lead tin sulfide Pb3SnS4 in P4/mmm, under biaxial strain of +1.6% in the (110) plane / LAK / energy relative to the unstrained cell 5.536 meV/atom / mean in-plane stress, positive in tension 1.922 GPa
PtNi3Si4 in Cmc21, -0.8% uniaxial strain along [010] / PBE / volume 13 Å³/atom
AuCu3-type YIn3 in Pm-3m / r2SCAN (remark: without LO-TO splitting) / top optical phonon 164 cm-1
MnFeAs2O6 in Cm / PBEsol+U / net moment 0.9 μB/atom
VW4GeSi9 in I4mm / MACE-MPA-0 (machine-learned potential) / elastic constant C44 159.8 GPa
ordered CuAl0.5Ga0.5O2 in P-3m1 / PBE / mean electron mass 0.53 m_e
TiPS3, isolated sheet / PBEsol / energy of formation -0.8 eV/atom
ordered Cd0.5Zn0.5S0.75Se0.25 in P3m1, uniaxial strain ∥ [0001]: +1% / PBEsol / mean transverse strain -0.325 %
C14 Laves phase TiFe2, uniaxial strain ∥ [11-20]: +1% / MACE-MPA-0 (machine-learned potential) / volume 13 Å³/atom; vs expt.: unstrained TiFe2 (P63/mmc): volume 13.00 Å³/atom (diffraction)
Cu3Au-type Pt3Sn / r2SCAN / bulk modulus 223 GPa
ordered CdS0.5Se0.5 in P3m1 / SevenNet-l3i5 (machine-learned potential) / volume 28 Å³/atom
Ba2ZrPbO6 in P4/mmm, +2.4% biaxial strain in the (001) plane, other dimensions held / SevenNet-l3i5 (machine-learned potential) / lowest optical phonon at the zone centre (negative if imaginary) -51.23 cm⁻¹
WSeO6 in P2_1 / PBEsol / mean distance from the Se site to its 6 nearest neighbours 1.949 Å
Ti3Al in P63/mmc, -1.5% biaxial strain in the (0001) plane / r2SCAN / volume 16 Å³/atom; vs expt.: unstrained Ti3Al (P63/mmc): volume 16.72 Å³/atom (300 K, diffraction)
lead copper selenide PbCuSe2 in P4/mmm / LDA / volume 22 Å³/atom
GeBi4Te7 in P-3m1 / rev-vdW-DF2 / mean electron mass 0.11 m_e; vs expt.: electron mass 0.27 m_e (conductivity mass, strongly degenerate n-type, reflectivity)
ordered Hf0.5Ti0.5O2 in Pmmm, under uniaxial strain of -3.6% in the [100] direction, other dimensions fixed / PBEsol / hole mass (harmonic mean over directions) 2.617 m_e / energy relative to the unstrained cell 24.35 meV/atom / uniaxial stress, positive in tension -19.12 GPa
Mn-Fe-Ni compound Mn3Fe2Ni5 in P4/mmm, +1.5% (001) biaxial strain, out-of-plane dimension fixed / PET-OMat-S (machine-learned potential) / energy relative to the unstrained cell 5.608 meV/atom / mean in-plane stress, positive in tension 4.883 GPa
zirconium hafnium tantalum germanide Zr2HfTaGe4 in Pmmm, under biaxial strain of +0.5% in the (010) plane / PBE / volume 19 Å³/atom
titanium bismuth oxide Ti8BiO7 in Cmmm / PBE / lattice constant a 7.853 Å / lattice constant b 16.92 Å / lattice constant c 3.030 Å / density 5.807 g/cm³ / mean distance to the nearest neighbour 2.076 Å / shortest distance from Ti to its first shell of neighbours 1.981 Å
lead scandium niobate (Pb2ScNbO6) in P4/mmm, in the Ba2ScNbO6 lattice / r2SCAN / mean distance to the nearest neighbour 2.171 Å / mean distance from the Pb site to its 12 nearest neighbours 2.930 Å
lithium lanthanum lead phosphide LiLaPbP2 in Pmmm, under biaxial strain of -0.75% in the (001) plane / PET-OMat-S (machine-learned potential) / energy relative to the unstrained cell 1.084 meV/atom / mean in-plane stress, positive in tension -1.034 GPa
thortveitite-type magnesium pyroarsenate, uniaxial strain ∥ [100]: +2% / WC (remark: doubtful) / hole mass (harmonic mean over directions) 2.463 m_e
ordered Hf0.125Zr0.875N in I4/mmm, uniaxial strain ∥ [100]: -1% / PBE / lattice constant c 18.39 Å / density 8.046 g/cm³ / mean distance to the nearest neighbour 2.270 Å / shortest distance from Zr to its first shell of neighbours 2.270 Å / longest distance from Zr to its first shell of neighbours 2.326 Å / mean transverse strain 0.156 %